Compound & Space group & System & Theory & Remark & Result & observed \\
\hline
MgTa2O6 & C2/m & with the lattice vectors of MgV2O6 & HSE & - & calculated smallest direct gap 6.082 eV; median energy of the optical transitions 10.54 eV & MgTa2O6 (P42/mnm): optical gap 4.28 eV (at an unstated temperature, from the absorption edge in transmission, on a single crystal) \\
YMnTiSn2 & I-4m2 & - & MACE-MPA-0 (machine-learned potential) & without LO-TO splitting & highest zone-center phonon 233 cm-1 & - \\
TaNb2Ni2Al7 & Cm & - & SevenNet-0 (machine-learned potential) & - & formation energy -0.36 eV/atom & - \\
Cd3ZnSSe3 & P3m1 & uniaxial [1-100] strain of +1.5% & PBE0-1/3 & - & calculated band gap 2.76 eV & - \\